crystal & space group & method & remark & volume [Å³ per atom] & experimental value \\
\hline
CsMgBr3 & P63/mmc & DFT-PBE & - & 34.5 & - \\
Al2InGa3P6 & Cm & GFN1-xTB (tight binding) & - & 22.5 & - \\
Sn2ZrGeSi4O16 & Fmmm & rigid-ion Morse (force field) & - & 10.0 & - \\
rhombohedral cobalt trifluoride (CoF$_{3}$) & No. 167 & PET-OMat-S (machine-learned potential) & not the ground state & 12.5 & volume = 12.09 Å³/atom (diffraction) \\
trigonal cesium hexafluorohafnate (Cs$_{2}$HfF$_{6}$) & No. 164 & PET-MAD-S 1.6 (machine-learned potential) & - & 19.3 & volume = 19.65 Å³/atom (diffraction) \\
hexagonal indium monosulfide (InS) & No. 187 & PBE+D3(BJ) & - & 26.0 & InS (Pnnm): volume = 23.29 Å³/atom (diffraction) \\
trigonal tantalum niobium sulfide (Ta$_{3}$NbS$_{8}$) & No. 164 & r2SCAN+D3(BJ) & - & 19.4 & - \\
tetragonal tin lead oxide (SnPb$_{5}$O$_{8}$) & No. 94 & DFT-PBEsol & - & 18.0 & - \\
TaNbBr5Cl3 & P1 & PET-OMat-S+D3(BJ) (machine-learned potential) & - & 27.6 & - \\
trigonal intermetallic RuCo$_{2}$ & No. 164 & DFT-PBEsol & not the ground state & 11.5 & - \\
orthorhombic ruthenium diboride (RuB$_{2}$) & No. 59 & DFT (r2SCAN) & - & 9.0 & volume = 8.97 Å³/atom (diffraction) \\
monoclinic intermetallic GaAl & No. 6 & PET-OMat-S (machine-learned potential) & - & 17.6 & - \\
monoclinic HfGeN$_{2}$O & No. 9 & SevenNet-l3i5 (machine-learned potential) & - & 17.6 & - \\
trigonal calcium cadmium phosphide (CaCd$_{2}$P$_{2}$) & No. 164 & DFT-PBE & - & 22.7 & volume = 22.28 Å³/atom (diffraction) \\
trigonal HgZnSSe & No. 156 & DFT-PBE & - & 25.2 & - \\
vacancy-ordered double perovskite cesium platinum iodide & - & DFT-PBEsol & - & 39.9 & volume = 40.73 Å³/atom (diffraction) \\
LiBi & P4/mmm & DFT-PBE & - & 24.1 & - \\
RbLuSe2 & R-3m & DFT-PBE & - & 30.0 & volume = 29.06 Å³/atom (153 K, diffraction) \\
rhombohedral bismuth telluride (Bi$_{2}$Te$_{3}$) & No. 166 & PBE+D3(BJ) & - & 33.6 & volume = 33.95 Å³/atom (diffraction) \\
vacancy-ordered double perovskite rubidium hexabromostannate & - & PET-MAD-S 1.6 (machine-learned potential) & - & 34.2 & - \\
Ge3SiO8 & C2/m & PBEsol+D3 & - & 9.1 & - \\
tetragonal HfZrGe$_{2}$O$_{8}$ & No. 82 & DFT (LDA) & - & 10.1 & - \\
orthorhombic B$_{2}$Al$_{2}$P$_{3}$Sb & No. 38 & DFT (r2SCAN) & - & 17.7 & - \\
tetragonal intermetallic Mo$_{2}$Cr & No. 139 & PET-OMat-S (machine-learned potential) & - & 14.4 & - \\